| crystal | space group | case | functional | remark | result | experiment |
|---|---|---|---|---|---|---|
| FeLa3O9Ti2 | P4/mmm, tetragonal | - | DFT (PBEsol) | doubtful | magnetic moment 0.08 μB/atom | - |
| AgMo7 | C2/m, monoclinic | under biaxial strain of -1% in the (001) plane | DFT (PBEsol) | - | density of states within about 0.2 eV of the Fermi level 0.691 states/eV per atom; energy relative to the unstrained cell 4.177 meV/atom; mean in-plane stress, positive in tension -4.199 GPa | - |
| Co6Ge2MgSi4 | P3m1, trigonal | - | r2SCAN meta-GGA | - | density of states within about 0.4 eV of the Fermi level 0.409 states/eV per atom | - |
| HfS4W | P-6m2, hexagonal | under biaxial strain of +1.6% in the (0001) plane | HSE06 hybrid DFT | doubtful: the step to a band edge, which was taken from another method's bands, may not hold here | calculated band gap 0.00 eV | - |
| magnesium oxide | - | P = 9 GPa | PET-OMAD-S (machine-learned potential) | - | volume 8.9 Å³/atom | MgO (Fm-3m) at ambient pressure: volume 9.34 Å³/atom (296 K, diffraction) |
| nickel phosphorus trisulfide | C2/m, monoclinic | +3.6% axial strain along [010] at fixed cross-section | PBE+D3(BJ) | not the ground state | spin polarisation near the Fermi level -1.86 %; largest spin moment on one atom 1.205 μB; energy relative to the unstrained cell 9.382 meV/atom; uniaxial stress, positive in tension 4.708 GPa | unstrained NiPS3 (monoclinic layered honeycomb, C2/m): ordered moment 1.05 μB (for Ni, quoted from earlier experiment) |
| Al2Co6Zn5 | P63/mmc, hexagonal | - | DFT (PBE) | - | volume 13.0 Å³/atom | - |
| Mg12NiGeSi4 | P-62m | - | DFT (PBE) | - | lattice constant a 7.256 Å; lattice constant c 7.608 Å | - |